DFT results

[MS2] α-WSi2: lattice constant a = 3.200 Å, c-axis lattice parameter = 7.818 Å [lab value: a = 3.21, c = 7.88 Å (tetragonal)]
[HSE06+D3] wurtzite ZnS: lattice constant a = 3.785 Å, c-axis lattice parameter = 6.206 Å [lab value: a = 3.814, c = 6.258 Å (wurtzite, metastable phase, stable above 1020 C)]
[BLYP] Mn4Nb2O9 (space group P-3c1): lattice constant a = 5.347 Å, c-axis lattice parameter = 14.648 Å [lab value: a = 5.327, c = 14.308 Å (powder, 295 K, X-ray diffraction)]
[DFT-PBE] TlAsSe2 (space group P21/c): lattice constant a = 6.445 Å, unit-cell parameter b = 24.877 Å, c-axis lattice parameter = 12.952 Å, lattice angle β = 110.50 °
[LAK] Na2In2GeS6 (space group Cc): lattice constant a = 12.336 Å, unit-cell parameter b = 7.828 Å, c-axis lattice parameter = 12.522 Å, lattice angle β = 109.43 ° [lab value: a = 12.165, b = 7.821, c = 12.236 Å (single crystal, 293 K, single-crystal X-ray diffraction, on the paper's own axes)]
[DFT-r2SCAN] B2 PdAl (space group Pm-3m): lattice constant a = 3.059 Å [lab value: a = 3.049 Å (CsCl type, phase stable above 1128 K)]
[AM05] TmAu3 (space group Pmmn): lattice constant a = 4.921 Å, unit-cell parameter b = 5.958 Å, c-axis lattice parameter = 5.062 Å [lab value: a = 5.068, b = 6.03, c = 4.93 Å (diffraction, on the paper's own axes)]
[DFT-HSE06] BaLa2In2Se7 (space group Pbam): lattice constant a = 12.185 Å, unit-cell parameter b = 13.008 Å, c-axis lattice parameter = 4.213 Å
[optB88-vdW] orpiment (As2S3): lattice constant a = 4.229 Å, unit-cell parameter b = 9.655 Å, c-axis lattice parameter = 12.352 Å, lattice angle β = 109.59 ° [lab value: a = 4.263, b = 9.606, c = 12.184 Å (monoclinic alpha (orpiment), 300 K, P21/c setting, synchrotron powder XRD, on the paper's own axes)]
[revPBE] Pd3P2S8 (space group P-3m1) (remark: it relaxed far from the starting structure): lattice constant a = 7.377 Å, c-axis lattice parameter = 11.803 Å [lab value: a = 6.836, c = 7.239 Å (trigonal, single crystal)]
[BEEF-vdW] gupeiite (Fe3Si): lattice constant a = 5.623 Å [lab value: a = 5.608 Å (α1, DO3 type)]
[DFT-r2SCAN] alpha-TeO2 (space group P41212): lattice constant a = 4.842 Å, c-axis lattice parameter = 7.697 Å [lab value: a = 4.812, c = 7.616 Å (diffraction)]
[DFT-r2SCAN] Cs4Ge(P2Se6)2 (space group Pca21): lattice constant a = 14.762 Å, unit-cell parameter b = 7.733 Å, c-axis lattice parameter = 25.021 Å [lab value: a = 14.327, b = 7.62, c = 24.63 Å (293 K, diffraction, on the paper's own axes)]
[DFT-PBEsol] L12 TiRh3: lattice constant a = 3.800 Å [lab value: a = 3.821 Å (AuCu3 type)]
[SCAN] ZnIn2Te4 (space group I-4): lattice constant a = 6.180 Å, c-axis lattice parameter = 12.443 Å [lab value: a = 6.122, c = 12.24 Å (defect chalcopyrite, 298 K)]
[LAK] Na2Ti2Sb2O (space group I4/mmm): lattice constant a = 4.215 Å, c-axis lattice parameter = 16.501 Å [lab value: a = 4.16, c = 16.558 Å (anti-K2NiF4 type, 150 K, powder neutron diffraction)]